Calculated properties

Experiment gives MoV2O8 (Cmm2) a volume of 13.18 Å³/atom (diffraction).
Q: What does DFT-r2SCAN give for MoV2O8 (Pmn21)?
A: The volume per atom is 13 Å^3/atom.

Task: estimate the DFT-PBEsol result for Mg2Cd (I4/mmm).
Answer: formation energy per atom -0.1 eV atom⁻¹